First-principles data

CaPd5 in P6/mmm was studied in anisotropic Eliashberg theory in r2SCAN, where its anisotropic Eliashberg Tc with the r2SCAN functional (incl. SOC correction, if any) equals 0.5 K. Within r2SCAN meta-GGA, LuYGaSbO<sub>7</sub> in Imma, orthorhombic is found to have a B<sub>0</sub> of 195 GPa. orthorhombic ZnGeN2 in Pna21 (temperature: 300) was studied in Boltzmann equation in r2SCAN, where its avg. lattice thermal conductivity (LTC) at 300 K with the r2SCAN meta-GGA equals 64.4 W/(m K), its smallest principal value of the lattice thermal conductivity tensor at 300 K from the Boltzmann transport equation with r²SCAN equals 62.44 W/(m K), its r2SCAN Boltzmann-transport lattice thermal conductivity anisotropy (highest/lowest direction) at 300 K equals 1.09, its average phonon linewidth-to-frequency ratio at 300 K from the Boltzmann transport equation with r2SCAN equals 0.72 % and its fractional contribution of intermode tunnelling to κ<sub>ph</sub> at T = 300 K from the phonon Boltzmann equation in r2SCAN equals 0.31 %. Within r2SCAN+rVV10, the Be<sub>2</sub>TeSe(320) surface in Pna2<sub>1</sub>, orthorhombic is found to have an IP of 5.9 eV. Within r2SCAN+rVV10, MgSn<sub>6</sub>Ge<sub>7</sub>Te<sub>14</sub> in R3, rhombohedral (remark: without LO-TO splitting) is found to have a highest-frequency Γ mode without LO–TO splitting of 181 1/cm. Within r2SCAN+rVV10, CsInO2 in Pna21 is found to have a B<sub>0</sub> of 50 GPa. Within r2SCAN meta-GGA, the (010) surface of Zr8Re in C2/m is found to have an E<sub>surf</sub> of 1.6 J/m². Within r2SCAN meta-GGA, Mo<sub>2</sub>F in P-3m1, trigonal is found to have a magnetic moment of 0.0 μ_B/atom. HgZn<sub>10</sub>Pb in I4<sub>1</sub>/amd, tetragonal was studied in r2SCAN meta-GGA, where its average volume per atom equals 16 Å³ per atom. AlTaO<sub>4</sub> in I4<sub>1</sub>/a, tetragonal was studied in r2SCAN, of the electrons alone, at long wavelengths, where its double refraction equals 0.016 and its index of refraction (n) equals 2.159. Cs<sub>3</sub>BaBi<sub>4</sub>O<sub>12</sub> in Im-3m, cubic was studied in r2SCAN+rVV10, where its a-axis plasma frequency equals 2.74 eV, its plasma frequency ω<sub>p</sub> along b equals 2.74 eV, its c-axis plasma energy ħω_p equals 2.74 eV and its highest Drude plasma frequency along any direction equals 2.74 eV. Cs<sub>4</sub>Al<sub>2</sub>O<sub>4</sub>(O<sub>2</sub>) in C2/m, monoclinic was studied in r2SCAN0, of the electrons alone, at long wavelengths, where its double refraction equals 0.060 and its index of refraction (n) equals 1.626. VMoO<sub>5</sub>F in P31m, trigonal was studied in r2SCAN+U with the gap of HSE06, with independent particles, where its 248 nm k value of the film equals 1.24 and its index of refraction of the film at 248 nm equals 3.07. Within r2SCAN, for the best-conducting or the mean polarisation, W<sub>6</sub>O<sub>15</sub>N in Pmma, orthorhombic is found to have a lowest plasmon energy (best-conducting or mean polarization) of 2.30 eV. Within r2SCAN meta-GGA, orthorhombic CoTe2 in Pnnm is found to have a modulus of elasticity in shear of 45 GPa and a Young's modulus (Y) of 113 GPa. SiP in I4/m, tetragonal (temperature: 300, carriers: holes, doping: 19) was studied in r2SCAN meta-GGA, where its AMSET hole mobility along the second-best axis at 300 K equals 519 cm²/Vs, its relative contribution of polar optical phonons to hole scattering in the pure crystal at 300 K equals 84 %, its polar optical phonon scattering rate of holes in the pure crystal at 300 K equals 7.0 per ps, its μ<sub>h</sub> (p = 10¹⁹ cm⁻³, 300 K, AMSET) equals 101 cm²/Vs, its hole conductivity σ<sub>p</sub> from AMSET (10¹⁹ holes/cm³, 300 K) equals 162 S/cm and its AMSET best-axis power factor S²σ at optimal hole doping at 300 K equals 23.6 μW/(cm K²). Within HSE06 hybrid DFT, InGaO<sub>3</sub> II (temperature: 300) is found to have a highest principal lattice thermal conductivity at 300 K from the Peierls–Boltzmann equation with the HSE06 hybrid functional of 22.26 W/(m K), a HSE06-BTE average κ<sub>lat</sub> at 300 K with no isotope scattering of 21.52 W/(m K), a fraction of the scattering of heat-carrying phonons arising from four-phonon (4ph) processes in an HSE06 Boltzmann transport calculation at 300 K of 3.5 %, a mean free path above which phonons carry half of the heat at 300 K (Boltzmann transport, HSE06) of 95.7 nm, a κ<sub>L</sub> along a at 300 K (HSE06, BTE) of 22.26 W/(m K) and a lattice thermal conductivity along the b axis at 300 K from the Boltzmann transport equation with HSE06 of 22.26 W/(m K). Within Boltzmann equation in r2SCAN, Al<sub>2</sub>Ge<sub>2</sub>O<sub>7</sub> in C2/c, monoclinic (temperature: 300) is found to have a Tr(κ<sub>L</sub>)/3 at 300 K from DFT (r2SCAN) and the Boltzmann transport equation of 11.88 W/(m K), a lattice thermal conductivity along the least conductive direction at 300 K (r2SCAN) of 11.6 W/(m K), a r2SCAN Boltzmann-transport lattice thermal conductivity anisotropy (highest/lowest direction) at 300 K of 1.04, an average phonon linewidth-to-frequency ratio at 300 K from the Boltzmann transport equation with r2SCAN of 1.28 % and a fractional contribution of intermode tunnelling to κ<sub>ph</sub> at T = 300 K from the phonon Boltzmann equation in r2SCAN of 4.89 %. RbBaTiNbO<sub>6</sub> in R3m, rhombohedral was studied in r2SCAN meta-GGA, where its calculated band gap equals 2.9 eV. Within Meep, on r2SCAN, Cu<sub>8</sub>Si<sub>29</sub>Se<sub>11</sub> in Pmm2, orthorhombic (gap: HSE06, wavelength: 365, period: 100, width: 30, height: 150) is found to have a wire-grid extinction ratio (ER) at λ = 365 nm of 31.6 dB and a wire-grid transmittance T at λ = 365 nm of 58 %. Within r2SCAN+U, NiMn<sub>5</sub>O<sub>12</sub> in Cmmm, orthorhombic is found to have a ΔH<sub>f</sub> of -1.6 eV atom⁻¹. As measured, GeTe (R3m) has a shear modulus of 23.4 GPa (ultrasonic pulse-echo time of flight) and a Young's modulus of 58.5 GPa (rhombohedral, ceramic, 300 K, derived from ultrasonic sound velocities). Within r2SCAN meta-GGA, rhombohedral GeTe is found to have a modulus of elasticity in shear of 24 GPa and a Young's modulus (Y) of 57 GPa. Within AMSET without the carriers' screening of phonons (r2SCAN's bands fitted to HSE06's, with spin-orbit coupling), trigonal Mg<sub>3</sub>As<sub>2</sub> (temperature: 900, bands: hse06, carriers: electrons, doping: 19) is found to have a μ<sub>n</sub> at 900 K from AMSET of 26 cm²/Vs, a second-best-axis μ<sub>n</sub> at 900 K computed with AMSET of 26 cm²/Vs, a POP share of the total electron scattering rate at 900 K (pure crystal) of 93 %, a polar optical phonon scattering rate of electrons in the pure crystal at 900 K of 206.4 per ps, an AMSET-calculated mobility at 900 K for an electron concentration of 10¹⁹ cm⁻³ of 25 cm²/Vs and an electrical conductivity at an electron concentration of 10¹⁹ cm⁻³ and 900 K (AMSET) of 41 S/cm. Zr<sub>6</sub>Ti<sub>2</sub>Re in C2/m, monoclinic was studied in r2SCAN meta-GGA, where its average volume per atom equals 21 Å³ per atom.